## CaLaS2(1 1 0) surface (P4/mmm), 11.5 Å film
SevenNet-l3i5 (machine-learned potential) results
surface energy per unit area: 0.42 J m-2

## lead(IV) sulfide (PbS2) (Pa-3), (1 1 0)-oriented surface, 9.7 Å film
r²SCAN+SOC results
remark: doubtful: it includes the strain energy of another functional's geometry
surface energy per unit area: 0.25 J m-2

## TlMnVCl6 (P312), (11-20) surface, 9.5 Å film
DFT (PBEsol) results
max. atomic spin moment ms: 4.393 μ_B

## Ni2Pd(10-10) surface (P-3m1), 9.0 Å film
DFT-LDA results
magnetic moment per atom: 0.56 μB/atom

## Th3P4-type La3Te4
r²SCAN+SOC results
density of states N(E) averaged over approximately EF ± 0.4 eV: 0.808 states/eV per atom

## Ruddlesden-Popper Sr2TiO4 (I4/mmm)
HSE06 hybrid DFT results
theoretical Eg: 3.50 eV
measured: band gap 3.46 eV (K2MgF4-type layered perovskite, powder, diffuse reflectance spectroscopy)

## RbLiSiF6 (P312), neutral F interstitial, 27-atom cell
HSE06 hybrid DFT results
largest host-atom relaxation distance: 0.060 Å

## GeSi5C2 (P3m1), (11-20) surface, 8.4 Å film
r2SCAN meta-GGA results
remark: doubtful: the gap is so narrow that the bands may be crossed or inverted
theoretical Eg: 0.09 eV

## Ca2N (R-3m), P substituting for N, 1 in 16
SCAN+rVV10 results
remark: doubtful: it includes the strain energy of another functional's geometry
ΔE_sub: 0.64 eV

## stannite Ag2CdGeSe4 (I-42m), (100) surface, 14.7 Å film
DFT-LDA results
remark: doubtful: it includes the strain energy of another functional's geometry
surface energy per unit area: 0.65 J m-2

## Mo2STe7V2 (P3m1), tantalum dopant on a vanadium site (6-fold site), 1 in 6
SevenNet-l3i5 (machine-learned potential) results
remark: doubtful: it includes the strain energy of another functional's geometry
ΔE_sub: 0.12 eV

## CsTiSeS2 (P-1), (100) surface, 5.4 Å film
DFT (PBEsol) results
surface energy per unit area: 0.27 J m-2

## InN6Sc2Y3 (C2/m)
TM results
harmonic mean of the directional hole effective masses: 0.464 m0

## Al3Ba2Ga12InSr2 (I4mm)
PET-OMat-S (machine-learned potential) results
mean atomic volume: 23.2 Å³/atom

## NaLiTe (Pnma), (010) surface, 6.8 Å film
r2SCAN meta-GGA results
ionization potential (IP): 4.96 eV

## GaInZn, thin (001)-oriented layer, about 12 Å thick (on the ordered crystal's own axes), with Cd for the outermost Ga
r2SCAN meta-GGA results
remark: doubtful
density of states N(E) averaged over approximately EF ± 0.2 eV: 0.404 states/eV per atom

## scandium vanadate (ScVO4) (C2/c), yttrium dopant on a scandium site, 1 in 4
HSE06 hybrid DFT results
theoretical maximum bandgap in the neighbourhood of the Fermi energy: 3.951 eV
theoretical E_gap (HOMO-LUMO): 3.951 eV
measured: undoped ScVO4 (I41/amd): optical gap 3.49 eV (77 K, lowest band of the luminescence excitation spectrum)

## H6LiNaSi (P312), neutral sodium antisite on the silicon site, 72-atom cell
PBEsol+D3(BJ) results
remark: doubtful
total spin magnetic moment of the cell: 0.334 μ_B
max. atomic spin moment ms: 0.025 μ_B

## C5Ta2W3 (P-6m2)
DFT (PBEsol) results
density of states N(E) averaged over approximately EF ± 0.4 eV: 0.414 states/eV per atom

## Zr2Sn, (100) film, about 8 Å thick, with Pb for the outermost Sn
r2SCAN meta-GGA results
work function: 3.88 eV

## CGaTa2 (R3m), zinc dopant on a gallium site, 25% Zn
DFT-LDA results
density of states N(E) averaged over approximately EF ± 0.4 eV: 0.319 states/eV per atom

## Au4Ge3MgSr2 (P-4m2), neutral vacant gold site (site 3 of 3), 30-atom cell, from the pure elements
r²SCAN+rVV10 results
formation energy E_f: 1.54 eV

## MnAl4, (110) film, about 9 Å thick ({210} on the underlying cubic axes)
DFT (PBEsol) results
a: 3.646 Å
length of lattice vector b: 8.808 Å
average nearest-neighbor distance ⟨dNN⟩: 2.628 Å
vertical distance between the top and bottom atoms: 7.741 Å

## BrCsO4 (I41/amd)
HSE06 hybrid DFT results
theoretical maximum bandgap in the neighbourhood of the Fermi energy: 5.835 eV
theoretical E_gap (HOMO-LUMO): 5.835 eV